Simulation summary

Within r2SCAN+D3(BJ), beta-InSe is found to have a unit-cell parameter a of 4.020 angstrom and a c of 17.04 angstrom. In the lab, it shows a = 4, c = 16.62 Å (powder, X-ray diffraction).
A neutral Al vacancy (site 3 of 3) in InAl3AsSb3 (P1) (32-atom cell) was studied in LAK, where its calculated maximum gap around the Fermi energy equals 0.897 eV and its calculated energy separation between the highest filled and lowest empty states equals 0.000 eV.
The (010) facet of orthorhombic Mg5 Rh6 Te1 (Cmmm) (13.1 Å film) was studied in PBEsol, where its electronic density of states near the Fermi level (within about 0.2 eV) equals 0.423 states/eV per atom.
The (11-20) surface of Ta3W2Mo (P3m1) (9.1 Å film) was studied in HSE06 (remark: doubtful), where its electronic density of states near the Fermi level (within about 0.2 eV) equals 0.629 states/eV per atom.
Neutral B in an interstitial position in tetragonal Rh1 Ru1 Si2 Sr2 (P-4m2) (24-atom cell, from the pure elements) was studied in PBEsol, where its formation energy equals 1.15 eV.
Within r²SCAN, Na replacing Mg in monoclinic As3 Mg2 P1 Si2 (C2) (1 in 8) is found to have a net magnetic moment of the simulation cell (spin only) of 1 μB and a maximum site-projected spin moment of 0.239 μB.
Within HSEsol, the (010) facet of monoclinic Ag2 Ge1 S3 (Cc) (12.1 Å film) is found to have an electron affinity of 4.48 eV.
A neutral H interstitial in Sr5Sn3 (Fmmm) (32-atom cell, Sn-rich) was studied in PBEsol, where its formation energy equals -0.73 eV.
The (100) facet of tetragonal Ce1 Fe2 P2 (I4/mmm) (7.6 Å film) was studied in mBEEF, where its electronic density of states near the Fermi level (within about 0.2 eV) equals 1.128 states/eV per atom.
Within AM05, the (101) facet of tetragonal Nb5 S4 (I4/m) (12.5 Å film) (remark: doubtful: it includes the strain energy of another functional's geometry) is found to have a γ_surf of 1.65 J/m².
Within HISS, the (001) facet of orthorhombic Mg1 Rh2 Si1 (Cmcm) (10.5 Å film) (remark: doubtful) is found to have a work function Φ of 3.82 eV.
wurtz-stannite Cu2MnSiSe4 was studied in r²SCAN, where its calculated maximum gap around the Fermi energy equals 0.967 eV and its calculated energy separation between the highest filled and lowest empty states equals 0.967 eV.
TiMnSe4 (C2/m) was studied in rev-vdW-DF2, where its heat of formation equals -0.78 eV/atom.
The (001) surface of LiGaSi2O6 (C2/c) (7.4 Å film) was studied in PBEsol, where its electron affinity equals 4.20 eV.
The (110) facet of cubic Fe1 Ru1 Sc1 Zr1 (F-43m) (11.1 Å film) was studied in r²SCAN (remark: doubtful), where its work function Φ equals 4.15 eV.
Within r2SCAN+rVV10, the (001) facet of monoclinic FeAsO4 (P2_1/c) (11.0 Å film) (remark: not the ground state) is found to have a maximum site-projected spin moment of 3.968 μB.